Computed values

PbSe, sheet, -1.2% biaxial strain in its plane; PBE; E_vac − E_VBM: 4.36 eV
Ag5CuGaSn in Pmm2, orthorhombic; PET-OMat-S (machine-learned potential); cell volume per atom: 17.7 A^3/atom
Al4P3N in Amm2, orthorhombic; PBEsol+D3(BJ); formation energy: -0.55 eV atom⁻¹
K2MoCl3Br3 in R3m, rhombohedral; AM05; magnetization M: 0.22 μ_B/atom
Pb2HfZrO6 in Fm-3m, cubic; SCAN; electron effective mass: 0.28 m₀
Ba2NaOsO6 in Fm-3m; r²SCAN; magnetization M: 0.10 μ_B/atom; vs measured: net moment 0.02 μB/atom (in a saturating field, roughly, the net moment of a canted antiferromagnet, at a low temperature, by magnetisation measurements, on a single crystal)
orthorhombic tridymite (SiO2) in C2221; PBE; cell volume per atom: 15.6 A^3/atom; vs measured: volume 15.08 Å³/atom (diffraction)
cesium calcium hydride (CsCaH3) in Pm-3m, cubic, under biaxial strain of +1% in the (111) plane; r2SCAN+D4; hole effective mass (harmonic mean over directions): 0.944 m₀; strain energy: 0.713 meV per atom; mean in-plane stress (negative in compression): 0.584 GPa
W4SeS7 in Cm, -3.6% biaxial strain in the (100) plane, other dimensions held; GFN1-xTB (tight binding) (remark: doubtful); hole effective mass (harmonic mean over directions): 2.588 m₀
zinc metasilicate (ZnSiO3) in Imm2, orthorhombic, relaxed from the Cm phase; rigid-ion Morse (force field); cell volume per atom: 9.1 A^3/atom; vs measured: ZnSiO3 (C2/c): volume 11.05 Å³/atom (diffraction)
Sr2HfTiO6 in Amm2, orthorhombic, under biaxial strain of +1.5% in the (100) plane; PBE; longest Sr bond length in the first coordination shell: 3.322 angstrom; strain perpendicular to the (100) plane: -0.858 %
TiGeO4 in P21/c, -3% uniaxial strain along [100]; PBEsol; strain energy: 6.683 meV per atom; uniaxial stress (tension positive): -6.863 GPa